Computed values

Calculations on CsGaSe2 [C2/c] with r2SCAN yield a volume of 35.0 Å³/atom.

With GFN1-xTB (tight binding), we obtain for B5N3P2 [Imm2] a volume of 8.1 Å³/atom.

Calculations on ZnTe (zinc telluride) [#181] (+1.5% uniaxial strain along [0001]) with HSE06 yield a mean transverse strain of -0.462 %.

With LDA, we obtain for RuC2 [#71] a density of states within about 0.4 eV of the Fermi level of 0.425 states/eV per atom.

With HSE06, we obtain for Li2AlIrO4 [#10] (+2% biaxial strain in the (100) plane, other dimensions held) a calculated smallest direct gap of 3.595 eV.

Calculations on MgAl2O4 spinel [Fd-3m] (-3% uniaxial strain along [111]) with rigid-ion Morse (force field) yield a volume of 9.3 Å³/atom. In the lab, unstrained MgAl2O4 (Fd-3m) shows a volume of 9.87 Å³/atom (diffraction).

With r²SCAN+D3(BJ), we obtain for ordered Zr0.5Ti0.5Te2 [#10] (+2.4% biaxial strain in the (100) plane, other dimensions held) a calculated band gap of 0.00 eV.

With LDA, we obtain for ScBiS [#129] (remark: doubtful) a lowest optical phonon at the zone centre (negative if imaginary) of -92.11 cm⁻¹.

Calculations on Rb2TiBr6 (rubidium hexabromotitanate(IV)) [#87] with r2SCAN (remark: without LO-TO splitting) yield a highest zone-center phonon frequency of 252 cm-1.

Calculations on ordered CdSn0.5Si0.5As2 [#121] (+1.2% uniaxial strain along [100]) with MACE-MPA-0 (machine-learned potential) yield a lowest optical phonon at the zone centre (negative if imaginary) of 44.04 cm⁻¹.

Calculations on rock salt gallium nitride [#225] with GFN1-xTB (tight binding) (remark: without LO-TO splitting) yield a highest zone-center phonon frequency of 96 cm-1. Experimentally, GaN (F-43m) has a highest zone-centre phonon of 552 cm⁻¹.

Calculations on Sr2CaRuSe6 [#87] with r²SCAN+D3(BJ)-ATM yield a volume of 25.6 Å³/atom.

With r2SCAN, we obtain for tetragonal silver cadmium iodide [#121] a lowest optical phonon at the zone centre (negative if imaginary) of 29.81 cm⁻¹, a mean electronic relative permittivity of 4.304, a long-wavelength refractive index (mean over directions) of 2.075 and a birefringence (extraordinary less ordinary index) of 0.012.

With vdW-DF3-opt1, we obtain for Sc3ZrSn2 [P-4m2] a density of states within about 0.2 eV of the Fermi level of 0.819 states/eV per atom.

Calculations on Pd3In [#221] (+1.6% uniaxial strain along [110], other dimensions held) with HSE06 yield a lowest optical phonon at the zone centre (negative if imaginary) of 109.7 cm⁻¹.

Calculations on Zr2CO [#166] (at 4 GPa) with PBEsol yield a resistivity times mean free path, ρλ (in the basal plane) of 8.727 10⁻¹⁶ Ω m² and a resistivity times mean free path, ρλ (along c) of 22.25 10⁻¹⁶ Ω m².